orthorhombic rubidium lithium bromide (RbLiBr<sub>2</sub>) in Immm, (100) slab, 10.7 Å film / r2SCAN+rVV10 (remark: doubtful: it includes the strain energy of another functional's geometry) / γ<sub>surf</sub>: 0.32 J m-2
tetragonal yttrium ruthenium iridium boride (YRuIrB<sub>2</sub>) in I-4m2, platinum-for-ruthenium substitution, 1 in 5 / PBEsol / substitutional energy: -0.41 eV
triclinic tantalum vanadium carbide (Ta<sub>2</sub>V<sub>2</sub>C<sub>3</sub>) in P-1 / r2SCAN / a-axis length: 3.064 Å / b lattice parameter: 5.201 Å / c lattice constant: 5.377 Å
triclinic titanium zinc antimonide (Ti<sub>8</sub>ZnSb<sub>2</sub>) in P-1, neutral titanium vacancy defect (site 2 of 4), 33-atom cell / PBEsol (remark: doubtful: it relaxed to a cell whose proportions differ from the given one's by over 8%) / N(E) within ~0.4 eV of E<sub>F</sub>: 1.168 states/eV per atom
RuTlOCl<sub>4</sub>, sulfur-for-chlorine substitution in a sheet, 1 in 16 / PBEsol / N(E) within ~0.4 eV of E<sub>F</sub>: 0.399 states/eV per atom
α-CuAlBr<sub>4</sub> / HSE12 / theoretical minimum direct band gap: 4.554 eV [experiment: optical gap 4.39 eV (powder, diffuse reflectance onset)]
orthorhombic Al<sub>7</sub>SiP<sub>6</sub>As<sub>2</sub> in Imm2, far pair / PET-OMat-S (machine-learned potential) / E<sub>int</sub> of the pair (< 0 for attraction): 0.602 eV
orthorhombic Ag<sub>2</sub>TeS<sub>2</sub>Se in Cmc2<sub>1</sub> / MS1 / CBM effective mass: 1.13 m_0